r2SCAN+SOC gives Pd4CuIn3 (P4/mmm) an enthalpy of formation of -0.47 eV per atom.
hybrid DFT (HSE06) predicts that OsAl₂ (I4/mmm) has a calculated min. direct gap of 2.082 eV.
As measured, IrSb3 (Im-3) has a volume of 24.76 Å³/atom (diffraction). SOGGA gives iridium triantimonide (Im3̄) a mean atomic volume of 24.7 Å³ per atom.
vdW-DF-cx gives Mg2NiN2 (C2/m) (remark: doubtful: it relaxed to a cell whose proportions differ from the given one's by over 8%) a mean atomic volume of 11.9 Å³ per atom.
DFT-PBEsol predicts that Ba3SnO4 (I4/mmm) has a bulk modulus B of 70 GPa.
DFT (r2SCAN) predicts that VPt5 (P4/mmm) has a density of states N(E) averaged over approximately EF ± 0.2 eV of 1.113 states/eV per atom.
SG4 predicts that In₂Ga₂AsSb₃ (Pmm2) (biaxial ε∥ = +2%, (100) plane) has a strain energy of 6.744 meV/atom and a ⟨σ∥⟩ (tension positive) of 1.877 GPa.
In the lab, SrO (Fm-3m) shows a refractive index of 1.87 (average index). In the lab, SrO (rocksalt, Fm-3m) shows an electronic permittivity of 3.46. DFT (r2SCAN) gives SrO (P63/mmc) (started as P63/mmc) a lowest zone-center optical phonon frequency (negative if imaginary) of 125.9 cm^-1, an ε∞ (isotropic average) of 3.156, a n∞ (orientational average) of 1.776 and a birefringence (ne − no) of 0.006.
DFT-PBEsol gives PdNi₂Al₃ (P4/mmm) an out-of-plane (c-axis) ρλ product of 9.533 10⁻¹⁶ Ω m².
hybrid DFT (HSE06) predicts that Ga₃AlAsP₃ (Pmm2) has a calculated min. direct gap of 2.254 eV.
B3LYP predicts that CaCdSn₃O₈ (Cm) (in the unit cell of SrCaSn₃O₈) has a calculated bandgap of 3.59 eV.
MACE-MPA-0 (machine-learned potential) gives CaLaRhCu (Amm2) a mean atomic volume of 23.9 Å³ per atom.
DFT-PBEsol predicts that Ti₂Zr₄N₃ (Cm) (remark: without LO-TO splitting) has a highest optical phonon frequency at Γ of 552 cm^-1.
evGW0@r2SCAN gives Mg₆GeO₈ (Fm3̄m) (under 12 GPa) a calculated bandgap of 8.04 eV.
hybrid DFT (HSE06) predicts that Ca₂STe (R3m) has an enthalpy of formation of -1.76 eV per atom.
DFT (r2SCAN) predicts that ScIn₂Te₂S₂ (Cm) has a mean atomic volume of 27.1 Å³ per atom.
DFT (r2SCAN) predicts that CdIn₄P₄Se (R3m) ([11̄00]–[112̄0] shear strain: +2.4%) (remark: without LO-TO splitting) has a highest optical phonon frequency at Γ of 327 cm^-1.
PET-OMat-S (machine-learned potential) predicts that hexagonal lithium peroxide (biaxial ε∥ = +1.6%, (0001) plane) has an average lattice thermal conductivity at 300 K of 3.998 W/(m·K), a lattice thermal conductivity κ⊥ (normal to c) at 300 K of 4.111 W/(m·K), a c-axis lattice thermal conductivity at 300 K of 3.772 W/(m·K) and an average lattice thermal conductivity of the isotopically pure crystal at 300 K of 4.025 W/(m·K).
vdW-DF2 gives SrWS₄ (I4₁/a) a lowest zone-center optical phonon frequency (negative if imaginary) of 34.58 cm^-1.
DFT (r2SCAN) predicts that RbLi₂YCl₆ (R3̄) ([0001]–[11̄00] shear strain: +5.4%) has a strain energy of 1.472 meV/atom and a tangential stress of 0.298 GPa.
HSEsol predicts that TiSn₃Se₈ (P2/m) (+2.4% uniaxial deformation along [100]) has a calculated bandgap of 0.00 eV.
GAM predicts that Al₆P₃AsSb₂ (P3m1) (in the unit cell of Ga₆P₃AsSb₂) has a calculated min. direct gap of 0.511 eV.
DFT (LDA) predicts that perovskite YGaO₃ has an orientationally averaged effective hole mass (harmonic average) of 1.142 m_0.
DFT (LDA) gives Cr₂Fe (P3̄m1) (under 2.5 GPa) a magnetic moment of 0.61 Bohr magnetons per atom.